KNa(N3)2 (space group P4/mcc); r2SCAN (remark: without LO-TO splitting); highest zone-center phonon 2140 cm⁻¹
Ti3SnC2 (space group P-3m1); a learned potential, which relaxed it where DFT didn't; volume, as a learned potential alone relaxes it 13.18 Å³ per atom; formation energy, as a learned potential alone relaxes it -0.821 eV per atom; energy above rivals, as a learned potential alone relaxes it 31 meV per atom
Hf4N5 (space group C2/m); PBE; volume 12.9 Å³ per atom
AuThN (space group I4/mmm); r2SCAN; density 11.76 g/cm³; energy above competing phases 33 meV/atom; cohesive energy 6.11 eV/atom; states at Fermi level 0.22 per eV per atom
LuIr2BeB (space group P4/mmm); r2SCAN; theoretical band gap 0.00 eV
LiSmMnO4 (space group I4mm); r2SCAN; formation energy -2.64 eV per atom
Li3BN2 (space group I4/mmm); r2SCAN, of the electrons alone; birefringence 0.307; refractive index 1.933
Tl3(CO3)F (space group P63/m); r2SCAN; density 7.82 g/cm³; energy above competing phases 6 meV/atom; cohesive energy 4.29 eV/atom
BaCuP (space group P63/mmc); phonons alone in PBEsol, at 300 K; mean free path of electrons at 300 K 12.1 nm
Cr2SeS (space group C2); r2SCAN; magnetic moment 0.00 μB per atom
LiRu3Al4 (space group Pmmm); r2SCAN; density 6.46 g/cm³; energy above competing phases 23 meV/atom; cohesive energy 5.00 eV/atom; states at Fermi level 0.33 per eV per atom
BaHg2Pb2 (space group I4/mmm), element: Ba; PBEsol, harmonic; lowest optical phonon at Γ (negative if imaginary) by PBEsol 24 cm⁻¹; highest phonon at Γ without the LO shift by PBEsol 128 cm⁻¹; lowest phonon among the waves that double the cell (negative if imaginary) by PBEsol 21 cm⁻¹; most imaginary phonon (negative, or 0 if there is none) by PBEsol 0 cm⁻¹; top of the phonon spectrum by PBEsol 133 cm⁻¹; mean phonon frequency by PBEsol 63 cm⁻¹
Y2ScMg2Ga (space group P4/mmm); PBEsol; volume 23.6 Å³ per atom
Pb3GeS4 (space group P-1); a learned potential, harmonic, on a structure that the potential relaxed and DFT didn't; lowest optical phonon at Γ (negative if imaginary) by a learned potential 40 cm⁻¹; highest phonon at Γ without the LO shift by a learned potential 291 cm⁻¹; lowest phonon among the waves that double the cell (negative if imaginary) by a learned potential 27 cm⁻¹; most imaginary phonon (negative, or 0 if there is none) by a learned potential 0 cm⁻¹; top of the phonon spectrum by a learned potential 297 cm⁻¹; mean phonon frequency by a learned potential 143 cm⁻¹
PrBiO3 (space group Pnma); r2SCAN, of the electrons alone, at long wavelengths; refractive index 2.430; birefringence 0.122
NaHg (space group Cmmm); r2SCAN, from the optical spectrum; plasma energy of the free electrons 6.51 eV
BeCN2 (space group Cmc21); r2SCAN; volume 7.5 Å³ per atom
K2NaAlF6 (space group Fm-3m); r2SCAN; volume 13.2 Å³ per atom; vs experiment: volume = 13.36 Å³/atom (diffraction)
YZn4Al4P8 (space group P3m1); PBEsol; mean linear thermal expansion at 300 K in the full quasi-harmonic approximation by PBEsol 6.3 10⁻⁶/K; share of the other modes' expansion at 300 K that stiffening modes cancel, by PBEsol 20 %
WCI2 (space group Imm2); HSE06; theoretical band gap 0.00 eV
AuAlO2 (space group I-4m2); r2SCAN (remark: or more); hole mass in the heaviest direction 50 mₑ
NaTaWB6 (space group R3m); r2SCAN; magnetic moment 0.00 μB per atom
K3NbTe3Se (space group Pnma); r2SCAN+rVV10 (remark: without LO-TO splitting); highest zone-center phonon 327 cm⁻¹
TaMoS4 (space group Cm); r2SCAN; theoretical band gap 0.00 eV
YCuS2 (space group P21/c); r2SCAN+rVV10; formation energy -1.63 eV per atom
Ba2CuIrN2 (space group Pmmm); r2SCAN; magnetic moment 0.00 μB per atom
Zr2S3Cl (space group P3m1); rev-vdW-DF2; theoretical band gap 0.00 eV
MgCdGeSe4 (space group Pnma); r2SCAN; volume 25.0 Å³ per atom
PdSeO3 (space group P21/m); HSE06+D3; formation energy -0.61 eV per atom
BaRh6P4 (space group P-6m2); time-dependent LDA; main peak of electron energy loss by TDDFT 25.9 eV
CaAs2O6 (space group P-31m); r2SCAN+rVV10; magnetic moment 0.00 μB per atom
wulfenite (PbMoO4) (space group I41/a); rev-vdW-DF2; magnetic moment 0.00 μB per atom